DFT results

crystal & symmetry & system & functional & remark & result & experimental value \\
\hline
cubic SrTiO3 & - & at 16 gigapascals & PBEsol & - & volume 11.0 Å³/atom & SrTiO3 (Pm-3m) at ambient pressure: volume = 11.85 Å³/atom (diffraction) \\
PtNiSi2 & Pmc21 & +1.5% [100]/[010] shear strain & PBE & - & density of states within about 0.2 eV of the Fermi level 0.234 states/eV per atom & - \\
Hf2N & P42/mnm & -1% isotropic strain within the (001) plane & PBEsol & - & lattice constant a 5.235 Å; lattice constant c 3.239 Å; density 13.88 g/cm³; mean distance to the nearest neighbour 2.185 Å; shortest distance from Hf to its first shell of neighbours 2.185 Å; longest distance from Hf to its first shell of neighbours 2.219 Å & - \\
HfNbN2 & P4/mmm & - & LDA & - & volume 10.7 Å³/atom & - \\
ordered Ge0.75Si0.25O2 & P2/m & -1% isotropic strain within the (100) plane & rigid-ion Morse (force field) & - & volume 9.0 Å³/atom & - \\
δ-MoN & P63mc & -3% isotropic strain within the (0001) plane & LDA & - & volume 9.3 Å³/atom & unstrained MoN (P63mc): volume = 10.01 Å³/atom (diffraction) \\
B2 CoGa & - & - & RPBE & without LO-TO splitting & highest zone-center phonon frequency 221 cm-1 & - \\
HfSi5N8 & I-4 & uniaxial strain ∥ [001]: +1.6%, transverse dimensions constant & PBE0@PBE & - & theoretical smallest direct gap 5.471 eV & - \\
ordered MgTe0.25Se0.75 & R3m & - & PBE & without LO-TO splitting & highest zone-center phonon frequency 313 cm-1 & - \\
ordered GaP0.5As0.5 & P-4m2 & - & PET-MAD-S 1.6 (machine-learned potential) & - & bulk modulus 70 GPa & - \\
Ge2N2O & Cmc21 & - & PBEsol & - & hole mass (harmonic mean over directions) 1.552 m_e & - \\
InGa4AlSb6 & Cm & - & PBE & - & lattice constant a 14.75 Å; lattice constant b 4.447 Å; lattice constant c 12.58 Å; density 5.122 g/cm³; mean distance to the nearest neighbour 2.703 Å; β of the conventional cell 115.2 ° & - \\
Ti2Ag & I4/mmm & fixed Zr2Ag cell & LDA & doubtful: the average over energy may be far from the value at the Fermi level itself, and can even change the other way & density of states within about 0.2 eV of the Fermi level 0.700 states/eV per atom & - \\
SrCaZr2O6 & P4/mmm & - & LDA & - & formation energy -3.52 eV/atom & - \\
ordered InP0.5As0.5 & P-4m2 & uniaxial strain ∥ [100]: +3% & PBE+D3(BJ) & - & volume 27.4 Å³/atom & - \\
low cristobalite (SiO2) & - & at 6 gigapascals & PBE+D3(BJ)-ATM & - & theoretical smallest direct gap 5.868 eV & SiO2 (P42/mnm) at ambient pressure: optical gap = 8.75 eV (single crystal, 290 K, optical absorption threshold) \\
CoNi3B2 & Fmm2 & +0.75% isotropic strain within the (001) plane & LDA & - & net magnetic moment 0.11 μB/atom & - \\
NbWMoC3 & P-6m2 & P-6m2 order with 14% unlike pairs & PBEsol & - & volume 10.5 Å³/atom & - \\
CdSe & Fm-3m & uniaxial strain ∥ [111]: +2.4% & PBE & without LO-TO splitting & highest zone-center phonon frequency 79 cm-1 & unstrained CdSe (wurtzite, P63mc): zone-centre TO phonon = 170 cm⁻¹ (E1) \\
GeSiN2O & Cc & -1.5% biaxial strain in the (001) plane & PET-OMAD-S (machine-learned potential) & - & volume 12.5 Å³/atom & - \\
MoReS2Se2 & P3m1 & - & r2SCAN+rVV10 & - & density of states within about 0.2 eV of the Fermi level 0.609 states/eV per atom & - \\
ordered Si0.5Ge0.375Sn0.125 & Pm & - & PET-MAD-S 1.6 (machine-learned potential) & - & volume 22.7 Å³/atom & - \\
YbMg2SbBi & P3m1 & uniaxial strain ∥ [0001]: -1.5% & PBE & - & lowest optical phonon at the zone centre (negative if imaginary) 65.27 cm⁻¹ & - \\
ordered Ga0.5Al0.5As & P3m1 & - & PBEsol & - & lattice constant a 4.010 Å; lattice constant c 19.81 Å; density 4.452 g/cm³; mean distance to the nearest neighbour 2.460 Å; shortest distance from As to its first shell of neighbours 2.456 Å; longest distance from As to its first shell of neighbours 2.473 Å & - \\